DFT results

orthorhombic TaMo2ReS8 [#44]
functional: optB88-vdW
heat of formation: -1.1 eV/atom

tetragonal SrC2 [I4/mmm]
functional: DFT-r2SCAN
remark: without LO-TO splitting
highest Γ-point phonon frequency: 1904 cm-1
lab value: highest zone-centre phonon 1847 cm⁻¹ (powder, Raman)

trigonal Cd2HgS2Se [#156], P = 1.5 GPa
functional: HSE06@PBE
calculated band gap: 1.0 eV

BiVTe3, free-standing 2D crystal, at the lattice parameters of BiSbTe3
functional: DFT-PBE
remark: doubtful
E_vac − E_VBM: 4.5 eV

orthorhombic Ti2NbTaSi4 [#47]
functional: rSCAN
calculated band gap: 0.0 eV

rhombohedral InAlO3 [#161]
functional: DFT-HSE06
calculated band gap: 3.9 eV

NaBa3N [P63/mmc], +4.5% shear strain between [0001] and [1-100]
functional: DFT (LDA)
average DOS within approximately ±0.2 eV of the Fermi level: 0.810 states/eV per atom

monoclinic HfO2 [P21/c], -1.2% biaxial strain in the (001) plane
functional: DFT-PBEsol
cell parameter a: 5.017 angstrom
lattice parameter b: 5.095 angstrom
unit-cell edge length c: 5.301 angstrom
calculated density: 10.46 g/cm^3
mean NN distance: 2.048 angstrom
shortest O nearest-neighbour distance: 2.014 angstrom
lab value: HfO2 (P21/c): a = 5.117, b = 5.175, c = 5.291 Å (on the paper's own axes); unstrained HfO2 (monoclinic, baddeleyite type, P21/c): density 10.108 g/cm³ (298 K, X-ray density)

tetragonal Ba2CuWO6 [#87]
functional: DFT-PBEsol
calculated band gap: 0.0 eV

rhombohedral Zn5S2Se2Te [#160], (0001) plane strained biaxially by -0.8%
functional: PET-OMat-S (machine-learned potential)
V/N: 23 Å³/atom

trigonal NbWC [#156], under uniaxial strain of +1% in the [11-20] direction
functional: DFT-PBEsol
cell parameter a: 3.082 angstrom
unit-cell edge length c: 4.741 angstrom
calculated density: 12.22 g/cm^3
mean NN distance: 2.129 angstrom
shortest Nb nearest-neighbour distance: 2.164 angstrom
distance from niobium to the furthest atom in its first coordination sphere: 2.173 angstrom

hexagonal HfMoN2 [#187]
functional: revPBE
average DOS within approximately ±0.2 eV of the Fermi level: 0.638 states/eV per atom

cubic BaSrTi2O6 [#225], under uniaxial strain of +1% in the [110] direction
functional: PET-OMAD-S (machine-learned potential)
V/N: 12 Å³/atom

monoclinic InSc3O6 [#6]
functional: GW (G0W0 from PBEsol)
calculated minimum direct band gap: 4.171 eV

rhombohedral perovskite HgTiO3 [#167], under uniaxial strain of -2% in the [1-100] direction
functional: DFT-PBE
calculated minimum direct band gap: 1.496 eV

YPbPS [P4/mmm], -4.5% biaxial strain in the (001) plane
functional: DFT-PBE
remark: without LO-TO splitting
highest Γ-point phonon frequency: 273 cm-1

wurtzite ZnSe [#186]
functional: MACE-MPA-0 (machine-learned potential)
heat of formation: -0.7 eV/atom
lab value: ZnSe (F-43m): formation enthalpy -163 kJ/mol (298 K)

hexagonal V3S4 [#176], under uniaxial strain of +1.6% in the [11-20] direction
functional: DFT-PBE
V/N: 17 Å³/atom
lab value: unstrained V3S4 (P63/m): volume 16.91 Å³/atom (170 K, diffraction)

orthorhombic MnFeCoNi [#25], (001) plane strained biaxially by -1.6%
functional: PET-OMat-S (machine-learned potential)
V/N: 10 Å³/atom

tetragonal Ba2ZrPbO6 [#87], (001) plane strained biaxially by +1.6%
functional: DFT-PBEsol
remark: doubtful
mh* (harmonic average over directions): 2.400 mₑ

tetragonal MgCdGe2P4 [#82], (001) plane strained biaxially by -2.4%
functional: HSE06@PBE
calculated minimum direct band gap: 2.331 eV

GeSn2N4 [Pm]
functional: PET-OMat-S (machine-learned potential)
V/N: 15 Å³/atom

monoclinic ordered Sn0.25Si0.75O2 [#5]
functional: SevenNet-l3i5 (machine-learned potential)
V/N: 16 Å³/atom

CuAu-I ordered In0.5Ga0.5As
functional: DFT (LDA)
lowest zone-center optical phonon frequency (negative if imaginary): 56.09 cm-1